Computed values

| Compound | Symmetry | Case | Theory | Remark | Result | experiment |
|---|---|---|---|---|---|---|
| TaAl | P4/mmm | - | PET-MAD-S 1.6 (machine-learned potential) | without LO-TO splitting | highest-frequency Γ mode without LO–TO splitting 288 cm⁻¹ | - |
| HfVTi2O8 | Cmm2 | - | PBEsol | - | average volume per atom 10.7 A^3/atom | - |
| ordered HfNiGe₀.₅Si₁.₅ | Pm | - | LDA | - | near-Fermi-level density of states (DOS, window half-width ≈ 0.2 eV) 0.470 states/eV per atom | - |
| In₅NP₂As₂ | R3m | - | MACE-MPA-0 (machine-learned potential) | - | Hill shear modulus 24.10 GPa; polycrystalline Young's modulus (Hill) 64.43 GPa; C11 102.6 GPa; C12 49.08 GPa; C13 42.52 GPa; C33 119.5 GPa | - |
| Sn₃PtS₈ | R3̄m | - | PET-MAD-S 1.6 (machine-learned potential) | - | K_0 47 GPa | - |
| HfTiS2Se2 | - | sheet | optB86b-vdW | - | electron affinity (EA) 5.59 eV | - |
| HfMoN2 | P4/mmm | on the lattice of TiMoN2 | revTPSS | - | near-Fermi-level density of states (DOS, window half-width ≈ 0.2 eV) 0.543 states/eV per atom; average electron speed at the Fermi level 5.771 10⁵ m/s | - |
| ordered Sn₀.₅Ge₀.₅ | P6₃mc | under uniaxial strain of +2.4% in the [0001] direction | GFN1-xTB (tight binding) | - | strain-induced change in total energy 4.646 meV atom⁻¹; uniaxial stress (+ tensile, − compressive) 2.041 GPa | - |
| SbBP₂ | P3̄m1 | - | rev-vdW-DF2 | - | formation energy 0.04 eV/atom | - |
| Ge₂C | I4/mmm | - | MACE-MPA-0 (machine-learned potential) | doubtful: it includes the strain energy of another functional's geometry | formation energy 1.35 eV/atom | - |
| W₂MoSi₆ | C2/m | - | r²SCAN+SOC | - | formation energy -0.35 eV/atom | - |
| LaMn₂Ge₂ | I4/mmm | -4.5% biaxial (001) strain at constant perpendicular cell length | LDA | - | magnetic moment 0.62 μ_B/atom | unstrained LaMn2Ge2 (I4/mmm): saturation moment per atom 0.624 μB (single crystal, 10 K, SQUID magnetometry) |